First-principles data

We ran v2-sregTM on cubic MgRuTe (space group F-43m) and found that its calculated electronic band gap is 0.0 eV.
When cubic Rb2CaMgF6 (space group Fm-3m) is calculated with HSE06 hybrid DFT, the lattice parameter a is 8.535 angstrom, the ρ_calc is 3.732 g/cm3, the ⟨d_NN⟩ is 2.240 angstrom, the minimum distance from Mg to its nearest neighbors is 2.015 angstrom and the longest Mg–X distance (X = first-shell neighbor) is 2.015 angstrom.
We ran DFT (PBEsol) on RuIr2 (space group Cmcm) (on the lattice of RuCu2) and found that its density of states within about 0.4 eV of the Fermi energy is 0.840 states/eV per atom, its free-carrier plasma energy averaged over all directions is 9.119 eV and its ⟨ρλ⟩ (orientational average) is 4.252 10⁻¹⁶ Ω m².
We ran r²SCAN+D3(BJ) on Al4Se3S3 (space group Cm) (+1% uniaxial strain along [001]) and found that its lattice parameter a is 19.34 angstrom, its b is 3.644 angstrom, its unit cell dimension c is 6.368 angstrom, its ρ_calc is 3.446 g/cm3, its ⟨d_NN⟩ is 2.323 angstrom and its minimum distance from S to its nearest neighbors is 2.200 angstrom.
When hexagonal BaZn2 (space group P6/mmm) is calculated with HSEsol+SOC, the mean atomic volume is 28 Å³ per atom.
We ran DFT (PBEsol) on orthorhombic TaNbB4 (space group Pmmm) (1 + 1 superlattice) and found that its mean atomic volume is 9 Å³ per atom.
When cubic MgZrRu4 (space group F-43m) (+3% biaxial strain in the (001) plane) is calculated with HSE06 hybrid DFT, the mean atomic volume is 16 Å³ per atom.
We ran HSEsol on orthorhombic TiMo2Al9 (space group Fmmm) and found that its calculated electronic band gap is 0.0 eV.
We ran PET-MAD-S 1.6 (machine-learned potential) on ZnAl2O4 spinel (space group Fd-3m) (-0.5% biaxial strain in the (001) plane) and found that its mean atomic volume is 9 Å³ per atom. Experiment gives unstrained ZnAl2O4 (Fd-3m) a volume of 9.44 Å³/atom (diffraction).
We ran PET-OMAD-S (machine-learned potential) on rhombohedral Cd4S2SeTe (space group R3m) (+1.5% uniaxial strain along [1-100]) and found that its strain energy per atom is 0.797 meV/atom and its applied uniaxial stress (σ > 0 for tension) is 0.628 GPa.
When tetragonal CaZnSi (space group I4_1md) is calculated with DFT-LDA, the E_f is -0.4 eV/atom.
We ran r2SCAN meta-GGA on monoclinic LiSn (space group P2/m) and found that its E_f is -0.3 eV/atom. In experiments on LiSn (ζ), the formation enthalpy is -70.2 kJ/mol.
When tetragonal LaAg2Al2 (space group I4/mmm) (+1% uniaxial strain along [110]) is calculated with r2SCAN meta-GGA, the mean atomic volume is 22 Å³ per atom.
When orthorhombic LaPt (space group Cmcm) is calculated with HSE06 hybrid DFT (remark: doubtful: it includes the strain energy of another functional's geometry), the E_f is -1.3 eV/atom. Experimentally, it has a formation enthalpy of -199 kJ/mol, or -1.03 eV/atom (298 K, high temperature calorimetry).
When hexagonal LaTiSi3 (space group P6_3/mmc) is calculated with PET-OMAD-S (machine-learned potential), the shear modulus (VRH average) is 62.69 GPa, the VRH Young's modulus is 156.7 GPa, the elastic tensor component C11 is 213.9 GPa, the elastic tensor component C12 is 79.12 GPa, the elastic tensor component C13 is 46.31 GPa and the elastic tensor component C33 is 177.8 GPa.
We ran TM on rhombohedral Ba3Cd3SbAs2H3 (space group R3) and found that its E_f is -0.7 eV/atom.
We ran PET-OMAD-S (machine-learned potential) on cubic KSrMg4 (space group F-43m) and found that its shear modulus (VRH average) is 15.06 GPa, its VRH Young's modulus is 36.50 GPa, its elastic tensor component C11 is 39.57 GPa, its elastic tensor component C12 is 11.82 GPa, its elastic tensor component C44 is 15.92 GPa and its Poisson's ratio (Hill) is 0.211.
When orthorhombic Mg2CdHgS2Se2 (space group Pmm2) is calculated with HSE06 hybrid DFT, the mean atomic volume is 26 Å³ per atom.
We ran DFT (PBEsol) on Nb3W3AlSn (space group R3) and found that its E_f is -0.1 eV/atom.
When cubic Ca2AlTaO6 (space group Fm-3m) is calculated with AM05 (remark: without LO-TO splitting), the highest-frequency Γ mode without LO–TO splitting is 911 cm^-1.
When rhombohedral YNi2Ga (space group R-3m) is calculated with BLYP, the mean atomic volume is 18 Å³ per atom.
When alpha-Sn (space group Fd-3m) (+1% biaxial strain in the (111) plane) is calculated with DFT (PBEsol), the mean atomic volume is 35 Å³ per atom. Experiment gives unstrained Sn (Fd-3m) a volume of 34.19 Å³/atom (diffraction).
When tetragonal SrAl2Te4 (space group I422) (-2.25% biaxial strain in the (001) plane) is calculated with DFT (PBEsol), the strain energy per atom is 5.740 meV/atom and the mean in-plane normal stress in the tension-positive convention is -1.318 GPa.
We ran HSE03+SOC on orthorhombic Al3BP3Sb (space group Pmm2) (on the lattice of Al3BP3As) and found that its density of states within about 0.4 eV of the Fermi energy is 0.054 states/eV per atom.
We ran r²SCAN+D3(BJ) on 4H-SnS2 (space group P63mc) and found that its lattice parameter a is 3.658 angstrom, its unit cell dimension c is 11.90 angstrom, its ρ_calc is 4.403 g/cm3, its ⟨d_NN⟩ is 2.569 angstrom and its mean nearest-neighbour (NN) distance of tin for a coordination number of 6 is 2.569 angstrom. Measurements on it find a = 3.649 Å (C27 polytype). Measurements on SnS2 (P-3m1) find a density of 4.3 g/cm³.
When CuFeSe2 (space group P-4m2) is calculated with rVV10 (remark: not the ground state), the minimum optical phonon frequency ω_min at the Γ point (imaginary modes negative) is 103.8 cm^-1.
We ran AM05 on monoclinic Cs2ScAlTe4 (space group C2) and found that its E_f is -1.0 eV/atom.
When monoclinic Cs3Rb3Au4I2 (space group C2/m) is calculated with rev-vdW-DF2, the energy of mixing ΔE_mix (reference states: Cs3Au2I and Rb3Au2I, both in space group Immm) is 3.196 meV/atom.
We ran DFT (PBEsol) on tetragonal CaMnCoP2 (space group I-4m2) and found that its minimum optical phonon frequency ω_min at the Γ point (imaginary modes negative) is 200.3 cm^-1.
When trigonal HfWPtS6 (space group P3m1) is calculated with HSE06 hybrid DFT, the density of states within about 0.2 eV of the Fermi energy is 0.132 states/eV per atom.
When trigonal La2O3 (space group P-3m1) (at 8 GPa) is calculated with HSE06 hybrid DFT, the calculated electronic band gap is 5.3 eV. As measured, La2O3 (P-3m1) at ambient pressure has a band gap of 6.0 eV (approximate).
When monoclinic SnMoS4 (space group Cm) (+1.5% biaxial strain in the (100) plane) is calculated with rVV10, the density of states within about 0.2 eV of the Fermi energy is 0.349 states/eV per atom, the strain energy per atom is 3.161 meV/atom and the mean in-plane normal stress in the tension-positive convention is 1.588 GPa.